Formula & Space group & Case & Functional & Remark & Result & lab value \\
\hline
Th$_{3}$SbAs$_{3}$ & P2$_{1}$3 & - & r²SCAN+rVV10 & - & mean linear thermal expansion coefficient at 300 K within the full quasi-harmonic approximation (r2SCAN) 9.4 ppm/°C; fraction of the positive contribution to thermal expansion canceled by modes with negative Grüneisen parameters at 300 K (r2SCAN) 0.00 % & - \\
Cr2InC & P63/mmc & - & r2SCAN & - & modulus of elasticity in shear 84 GPa; modulus of elasticity in tension 205 GPa & - \\
Cr$_{2}$CoP$_{3}$ & Pnma & (001) facet & r2SCAN & - & γ$_{surf}$ 1.56 J m⁻² & - \\
Pt$_{2}$CrTiO$_{6}$ & Pm & - & r²SCAN+U & - & net spin moment 0.00 μ_B/atom & - \\
magnesium telluride (MgTe) & R$\bar{3}$m & - & an optimally tuned hybrid with spin-orbit coupling & - & calculated E$_{g}$ 3.24 eV & MgTe (F-43m): band gap 3.5 eV (quoted in the Experimental column of Table 1) \\
Cs$_{6}$LiTl$_{5}$Sn$_{7}$ & Cm & - & r2SCAN & - & enthalpy of formation -0.29 eV per atom & - \\
Sc$_{3}$Co$_{3}$Ge$_{2}$As & P$\bar{6}$2m & - & r2SCAN & - & ρ$_{calc}$ 6.32 g cm⁻³; atomization energy per atom 4.83 eV per atom; density of states at the Fermi energy 0.283 per eV per atom & - \\
MgTcO3 & R-3 & - & r2SCAN & - & volume per atom 10.7 A^3/atom & - \\
SnGeSi2 & R32 & - & r2SCAN & - & enthalpy of formation 0.06 eV per atom & - \\
Mn2O3 & R-3 & - & r²SCAN+U & - & enthalpy of formation -1.99 eV per atom & Mn2O3 (cubic, Ia-3): formation enthalpy -1.988 eV/atom \\
TaFe$_{4}$Si & Cmc2$_{1}$ & - & r2SCAN & - & maximum on-site magnetic moment 2.99 μB; net magnetization 1.34 T; absolute value of the spin polarization at E$_{F}$ 23 %; energy of the lowest non-ferromagnetic order relative to the ferromagnetic state 73 meV per magnetic atom & - \\
LiYTeS & R3m & - & r²SCAN+rVV10 & - & net spin moment 0.00 μ_B/atom & - \\
Mg$_{2}$AlBO$_{4}$F$_{2}$ & Pnma & - & r2SCAN & - & net spin moment 0.00 μ_B/atom & - \\
KSbO2 & C2/c & - & r²SCAN+rVV10 & - & bulk modulus B$_{0}$ 36 GPa & - \\
Fe3B2 & P4/mbm & - & r2SCAN & - & bulk modulus B$_{0}$ 234 GPa & - \\
Zr2Te5 & C2/m & - & r²SCAN+rVV10 & - & enthalpy of formation -0.90 eV per atom & - \\
VSCl & P2$_{1}$/m & transition: either & HSE06 fit to orders, Monte Carlo & - & ordering temperature from exchange parameters fitted to HSE06 energies of magnetic orderings 108 K & - \\
BaClF$_{5}$ & P2$_{1}$/m & (11$\bar{1}$) facet & r2SCAN & - & γ$_{surf}$ 0.19 J m⁻² & - \\
CsCo$_{2}$O$_{4}$ & I$\bar{4}$ & - & r²SCAN+U & the magnetic order is undecided & maximum on-site magnetic moment 2.86 μB; net magnetization 0.09 T; energy of the lowest non-ferromagnetic order relative to the ferromagnetic state -466 meV per magnetic atom & - \\
Mg2TiNbO5N & P1 & (112) surface & r2SCAN & - & γ$_{surf}$ 1.07 J m⁻² & - \\
CoSnSi$_{2}$ & P4/mmm & - & r2SCAN & - & net spin moment 0.27 μ_B/atom & - \\
La$_{5}$As$_{4}$H & I4/m & - & r2SCAN & - & net spin moment 0.00 μ_B/atom & - \\
SrTaCu$_{2}$As$_{3}$ & Pnma & - & r²SCAN+rVV10 & - & enthalpy of formation -0.60 eV per atom & - \\
Li$_{6}$Tc$_{3}$N$_{6}$HF$_{2}$ & P6$_{3}$/mcm & - & HSE06 & - & volume per atom 8.5 A^3/atom & - \\
KNaNdTaO5 & P4/nmm & - & r²SCANh & 4f levels left out & calculated minimum direct band gap 4.76 eV; calculated E$_{g}$ (with SOC) 4.76 eV & - \\
Zn$_{2}$Ru$_{2}$O$_{5}$ & P$\bar{1}$ & - & r2SCAN & - & net spin moment 0.00 μ_B/atom & - \\
CaScCF & R3m & - & r2SCAN & - & volume per atom 16.6 A^3/atom & - \\
GeN & P21/m & - & r2SCAN & - & enthalpy of formation -0.07 eV per atom & - \\
Cu$_{5}$MgO$_{8}$ & I$\bar{4}$m2 & - & r²SCAN+U & - & net spin moment 0.00 μ_B/atom & - \\
ZnGaAlO$_{4}$ & Imma & - & r2SCAN & - & calculated minimum direct band gap 3.98 eV & - \\
yttrium thorium manganese carbide (YTh2MnC3) & P4/mmm, no. 123 & - & r2SCAN & - & ρ$_{calc}$ 8.41 g cm⁻³; signed distance to the hull of all other phases (positive above) 49 meV per atom; atomization energy per atom 6.39 eV per atom; density of states at the Fermi energy 0.42 per eV per atom & - \\
HgCd2BeTe4 & P-42m & - & r²SCAN+rVV10 & - & enthalpy of formation -0.28 eV per atom & - \\